First-principles data

We ran r2SCAN+D3(BJ)-ATM on BaCdH2O2F2 in Pm and found that its volume is 14 Å³/atom.

We ran rev-vdW-DF2 on HfZnIn2 in C2/m and found that its volume is 20 Å³/atom.

When TiPtAl in #194 is calculated with EAM (force field), the volume is 17 Å³/atom.

When YAlO3 (yttrium orthoaluminate) in #167 (ε_biax = +2.4% in the (0001) plane) is calculated with DFT-HSE06, the volume is 10 Å³/atom. When unstrained YAlO3 (P63/mmc) is measured, the volume is 12.34 Å³/atom (diffraction).

When Al3TaO7 in C2221 is calculated with MACE-MPA-0 (machine-learned potential), the volume is 10 Å³/atom.

We ran PET-OMat-S (machine-learned potential) on Au4Li in #139 and found that its volume is 17 Å³/atom.

When Zn2GeSiSb2As2 in #5 is calculated with DFT-HSE06, the volume is 25 Å³/atom.

We ran DFT-r2SCAN on Ta4V3 in #191 and found that its volume is 16 Å³/atom.

We ran SevenNet-0 (machine-learned potential) on NaRb2TlCl6 in #148 and found that its volume is 31 Å³/atom.

We ran MS2 on NaCl-type cadmium selenide (ε_biax = +1.2% in the (110) plane) and found that its volume is 23 Å³/atom. As measured, unstrained CdSe (P63mc) has a volume of 28.05 Å³/atom (diffraction).

When GaAl2BAs4 in #25 is calculated with WC, the volume is 20 Å³/atom.

When Mg4Nb2O9 in #176 is calculated with r2SCAN+D3(BJ), the volume is 11 Å³/atom. In experiments on Mg4Nb2O9 (P-3c1), the volume is 10.79 Å³/atom (diffraction).